{"formula": "orthorhombic ordered AlP0.75As0.25", "sg": "Amm2", "case": "(001) in-plane biaxial strain of +1%", "xc": "PBE", "a [Å]": 3.972, "unit cell dimension b [Å]": 7.944, "cell parameter along the c axis [Å]": 11.01, "density ρ [g/cm3]": 2.636, "average nearest-neighbor distance [Å]": 2.403, "distance from aluminum to the closest atom in its first coordination shell [Å]": 2.389}
{"formula": "orthorhombic Ca2LuCoO5", "sg": "Ima2", "xc": "PBE+U", "a [Å]": 15.07, "unit cell dimension b [Å]": 5.718, "cell parameter along the c axis [Å]": 5.822}
{"formula": "Mo2N", "sg": "I41/amd", "case": "-1% biaxial strain in the (001) plane", "xc": "r2SCAN", "a [Å]": 4.220, "cell parameter along the c axis [Å]": 8.019, "density ρ [g/cm3]": 9.577, "average nearest-neighbor distance [Å]": 2.102, "distance from nitrogen to the closest atom in its first coordination shell [Å]": 2.102, "maximum distance from N to its first-shell neighbors [Å]": 2.112, "lab value": "unstrained Mo2N (tetragonal, I41/amd): a = 4.21, c = 8.06 Å; unstrained Mo2N (β, tetragonal, I41/amd): density = 9.3 g/cm³"}
{"formula": "trigonal Ti2HfCN2", "sg": "P3m1", "xc": "PBEsol", "a [Å]": 3.082, "cell parameter along the c axis [Å]": 7.487, "density ρ [g/cm3]": 8.471, "average nearest-neighbor distance [Å]": 2.152, "distance from carbon to the closest atom in its first coordination shell [Å]": 2.152, "maximum distance from C to its first-shell neighbors [Å]": 2.220}
{"formula": "monoclinic YSc2InN4", "sg": "P2/m", "case": "-0.5% uniaxial strain parallel to [001]", "xc": "PBE", "a [Å]": 5.685, "unit cell dimension b [Å]": 3.314, "cell parameter along the c axis [Å]": 5.722, "density ρ [g/cm3]": 5.720, "average nearest-neighbor distance [Å]": 2.294, "distance from indium to the closest atom in its first coordination shell [Å]": 2.376}
{"formula": "hexagonal LuNiP", "sg": "P63/mmc", "xc": "PBE", "a [Å]": 3.860, "cell parameter along the c axis [Å]": 14.91}
{"formula": "tetragonal BaTiO3", "sg": "P4mm", "case": "-2% biaxial strain in the (110) plane", "xc": "PBEsol", "a [Å]": 3.952, "cell parameter along the c axis [Å]": 3.967, "density ρ [g/cm3]": 6.252, "average nearest-neighbor distance [Å]": 2.098, "distance from barium to the closest atom in its first coordination shell [Å]": 2.751, "lattice strain Δd/d_0 of the (110) planes [%]": 1.125, "lab value": "unstrained BaTiO3 (P4mm): a = 4, c = 4.017 Å (diffraction), density = 6.04 g/cm³"}
{"formula": "orthorhombic CaSrTi2O6", "sg": "Amm2", "xc": "r2SCAN", "a [Å]": 7.734, "unit cell dimension b [Å]": 5.496, "cell parameter along the c axis [Å]": 5.541, "density ρ [g/cm3]": 4.504, "average nearest-neighbor distance [Å]": 2.016, "distance from titanium to the closest atom in its first coordination shell [Å]": 1.863}
{"formula": "rhombohedral Li2IrFeO4", "sg": "R-3m", "case": "under 1.5 GPa", "xc": "PBE", "remark": "doubtful: the run may have ended in a false, metastable or unconverged electronic or spin state", "a [Å]": 3.005, "cell parameter along the c axis [Å]": 28.50, "density ρ [g/cm3]": 7.284, "average nearest-neighbor distance [Å]": 2.069, "distance from iron to the closest atom in its first coordination shell [Å]": 2.020, "maximum distance from Fe to its first-shell neighbors [Å]": 2.020}
{"formula": "Ruddlesden-Popper Ba3Zr2S7", "sg": "I4/mmm", "case": "(001) in-plane biaxial strain of -2.4%", "xc": "PBE", "a [Å]": 4.903, "cell parameter along the c axis [Å]": 26.10, "density ρ [g/cm3]": 4.334, "average nearest-neighbor distance [Å]": 2.679, "distance from zirconium to the closest atom in its first coordination shell [Å]": 2.454, "maximum distance from Zr to its first-shell neighbors [Å]": 2.622, "lab value": "unstrained Ba3Zr2S7 (I4/mmm): a = 4.998, c = 25.502 Å (295 K)"}
{"formula": "tetragonal Mn6In2CN", "sg": "P4/mmm", "xc": "PBEsol", "a [Å]": 3.839, "cell parameter along the c axis [Å]": 7.682, "density ρ [g/cm3]": 8.583, "average nearest-neighbor distance [Å]": 2.069, "distance from carbon to the closest atom in its first coordination shell [Å]": 1.920, "maximum distance from C to its first-shell neighbors [Å]": 1.945}
{"formula": "hexagonal LaNi4Cu", "sg": "P-6m2", "xc": "PBEsol", "a [Å]": 4.952, "cell parameter along the c axis [Å]": 3.929, "density ρ [g/cm3]": 8.700, "average nearest-neighbor distance [Å]": 2.499, "distance from nickel to the closest atom in its first coordination shell [Å]": 2.424, "maximum distance from Ni to its first-shell neighbors [Å]": 2.492}